{"formula": "KLi2CuS2", "sg": "I4mm, tetragonal", "xc": "r²SCAN+rVV10", "volume per atom [A^3/atom]": 20.9}
{"formula": "Zr2Rh3Si", "sg": "R-3m", "xc": "DFT-r2SCAN", "volume per atom [A^3/atom]": 15.9}
{"formula": "Fe2O(PO4)", "sg": "C2/c", "xc": "DFT-HSE06", "net magnetic moment μ [Bohr magnetons per atom]": 0.00}
{"formula": "Ni2In-type MnNiGa", "xc": "DFT-r2SCAN", "G [GPa]": 67, "modulus of elasticity [GPa]": 174}
{"formula": "Na2LiBe3As3", "sg": "R3m, rhombohedral", "xc": "DFT-HSE06", "computed bandgap energy [eV]": 1.08}
{"formula": "platinum dibromide", "sg": "C2/m, monoclinic", "xc": "rev-vdW-DF2", "volume per atom [A^3/atom]": 27.2}
{"formula": "ordered HfTiSb0.5As0.5", "sg": "P4mm, tetragonal", "xc": "a learned potential, which relaxed it where DFT didn't", "MLIP equilibrium volume V0 [A^3/atom]": 18.50, "formation energy after relaxation with a machine-learned potential only [eV atom⁻¹]": -0.788, "energy above hull (E_hull) from relaxation with only a machine learning interatomic potential [meV/atom]": 24}
{"formula": "Na5ZnSiP", "sg": "R3m, rhombohedral", "xc": "DFT-r2SCAN", "net magnetic moment μ [Bohr magnetons per atom]": 0.00}
{"formula": "Ti2Nb2Ga", "sg": "I4/mmm, tetragonal", "xc": "DFT-r2SCAN", "maximum atomic magnetic moment μ_max [μB]": 0.68, "spontaneous magnetization [T]": 0.25, "abs(P(EF)) [%]": 19, "energy of the lowest non-ferromagnetic order relative to the ferromagnetic state [meV per magnetic atom]": 6}
{"formula": "LiNdPb6", "sg": "P4/mmm", "xc": "DFT-r2SCAN", "remark": "4f moments left out", "net magnetic moment μ [Bohr magnetons per atom]": 0.00}
{"formula": "Cs2HfS3", "sg": "C2/m", "xc": "DFT-PBE", "computed Eg^dir [eV]": 2.04}
{"formula": "RbC2O4F", "sg": "Pmc21", "xc": "DFT-r2SCAN", "D_calc [g/cc]": 2.26, "atomisation energy per atom [eV atom⁻¹]": 5.24}
{"formula": "Cr(SO4)F", "sg": "C2/c, monoclinic", "xc": "r²SCAN+U", "computed Eg^dir [eV]": 3.17}
{"formula": "FeGaCrO6", "sg": "I2_12_12_1, orthorhombic", "xc": "DFT-PBE", "maximum atomic magnetic moment μ_max [μB]": 3.25, "spontaneous magnetization [T]": 0.00, "energy of the lowest non-ferromagnetic order relative to the ferromagnetic state [meV per magnetic atom]": -23.5}
{"formula": "defect chalcopyrite HgAl2Te4", "xc": "an optimally tuned hybrid (PBE-based)", "short-range HFX fraction αSR (tuned) [%]": 31.8, "spread Ω of the Wannier function used in the optimal tuning [Å²]": 4.11}
{"formula": "Y2Mn6O9", "sg": "P-31m, trigonal", "case": "double counting: following, kelvin: 600", "xc": "PBEsol+DMFT at 600 K", "relative DMFT spectral weight of the magnetic ions at the poorer gap edge (taken as 0 for no gap or a gap set by a wide band) [%]": 0.0, "site-averaged persistent magnetic moment μ_Mn in DMFT [μB]": 4.8}
{"formula": "LiMnSe2", "sg": "R3m, rhombohedral", "xc": "DFT-r2SCAN", "volume per atom [A^3/atom]": 23.8}
{"formula": "AlB2AsO6", "sg": "C2, monoclinic", "xc": "DFT-HSE06", "computed Eg^dir [eV]": 6.47}
{"formula": "ordered Cs0.75Li0.25Pb", "sg": "Cmcm, orthorhombic", "xc": "DFT-PBE", "volume per atom [A^3/atom]": 44.5}
{"formula": "TlNiCoSe2", "sg": "I-4m2, tetragonal", "xc": "r²SCAN+rVV10", "D_calc [g/cc]": 7.99, "energy relative to competing phases [meV/atom]": 56, "atomisation energy per atom [eV atom⁻¹]": 3.82, "Fermi-level density of states [per eV per atom]": 0.43}
{"formula": "Li3EuSb2", "sg": "P-3m1, trigonal", "xc": "r²SCAN+rVV10", "bulk modulus [GPa]": 39}
{"formula": "CuAuI4", "sg": "C2/c, monoclinic", "xc": "DFT-PBE", "D_calc [g/cc]": 5.05, "energy relative to competing phases [meV/atom]": -20, "atomisation energy per atom [eV atom⁻¹]": 2.09}
{"formula": "cubic perovskite KMnF3", "sg": "Pm-3m", "xc": "DFT-PBE", "net magnetic moment μ [Bohr magnetons per atom]": 0.00}
{"formula": "CaCo4Be2B2", "sg": "P-4, tetragonal", "xc": "DFT-r2SCAN", "D_calc [g/cc]": 5.39, "energy relative to competing phases [meV/atom]": 116, "atomisation energy per atom [eV atom⁻¹]": 4.69, "Fermi-level density of states [per eV per atom]": 0.28}
{"formula": "W4MoC5", "sg": "P-6m2", "case": "compare: mixture", "xc": "DFT-PBEsol", "volume V from the PBE functional revised for solids (PBEsol) [A^3/atom]": 10.26, "E_form at the PBEsol level [eV atom⁻¹]": -0.231}
{"formula": "LaNi4PdAs3", "sg": "Cmcm, orthorhombic", "xc": "DFT-r2SCAN", "ΔEf [eV atom⁻¹]": -0.61}
{"formula": "K2La2O2Br5", "sg": "I4/mmm, tetragonal", "xc": "DFT-r2SCAN", "D_calc [g/cc]": 4.33, "energy relative to competing phases [meV/atom]": 52, "atomisation energy per atom [eV atom⁻¹]": 4.47}
{"formula": "manganochromite (manganese chromite)", "xc": "DFT-PBE", "volume per atom [A^3/atom]": 10.8, "observed": "volume 10.72 Å³/atom (diffraction)"}
{"formula": "NbCoB2", "sg": "Pnma, orthorhombic", "xc": "DFT-r2SCAN", "G [GPa]": 184, "modulus of elasticity [GPa]": 453}
{"formula": "K2NiCoCl6", "sg": "P-3m1, trigonal", "xc": "r²SCAN+U+rVV10", "maximum atomic magnetic moment μ_max [μB]": 2.65, "spontaneous magnetization [T]": 0.00, "energy of the lowest non-ferromagnetic order relative to the ferromagnetic state [meV per magnetic atom]": -2}
{"formula": "ordered MoSI0.5Cl0.5", "sg": "Imm2, orthorhombic", "xc": "HSE06+D3", "computed Eg^dir [eV]": 1.95, "D_calc [g/cc]": 5.80, "energy relative to competing phases [meV/atom]": 18}
{"formula": "hafnium oxysulfide", "sg": "P4/nmm, tetragonal", "xc": "DFT-PBE", "bulk modulus [GPa]": 174}